Computed values

r2SCAN predicts that V$_6$AuAl (Pm$\bar{3}$) has a bulk modulus B of 141 GPa.
r²SCAN+U predicts that Y5Mo2O12 (C2/m) has a bulk modulus B of 171 GPa.
r2SCAN gives Mg$_2$Pt$_3$As (R$\bar{3}$m) a bulk modulus B of 153 GPa.
r2SCAN gives LaNb$_8$O$_{14}$ (Pbam) a bulk modulus B of 202 GPa.
r2SCAN gives Li$_2$C$_2$ (Immm) a bulk modulus B of 44 GPa. As measured, Li2C2 (Immm) has a bulk modulus of 39 GPa (powder, synchrotron XRD in a diamond anvil cell).
r2SCAN predicts that CuInGeS$_4$ (I$\bar{4}$) has a bulk modulus B of 44 GPa.
r²SCAN+rVV10 predicts that C$_{12}$H$_8$CuN$_4$O$_2$ (P2$_1$) has a bulk modulus B of 18 GPa.
r2SCAN predicts that ScRu2IrC (P4/mmm) has a bulk modulus B of 263 GPa.
r2SCAN gives Mg$_4$CuZn (I422) a bulk modulus B of 56 GPa.
r2SCAN gives La$_3$Cu$_2$AgIn$_3$ (P$\bar{6}$2m) a bulk modulus B of 63 GPa.
r2SCAN predicts that Cu$_5$Au$_2$Si (I4/mmm) has a bulk modulus B of 160 GPa.
r²SCAN+rVV10 predicts that cinnabar (HgS) has a bulk modulus B of 25 GPa. As measured, HgS (P3221) has a bulk modulus of 19.4 GPa (cinnabar, powder, compressibility data).
r2SCAN gives RbVO$_2$(SO$_4$) (P2$_1$2$_1$2$_1$) a bulk modulus B of 27 GPa.
r2SCAN predicts that Y$_3$IrPd$_2$In$_3$ (P$\bar{6}$2m) has a bulk modulus B of 100 GPa.
r2SCAN predicts that BaTiP$_2$S$_8$ (P$\bar{3}$) has a bulk modulus B of 36 GPa.
r2SCAN predicts that NaPuW$_2$O$_8$ (I$\bar{4}$) has a bulk modulus B of 76 GPa.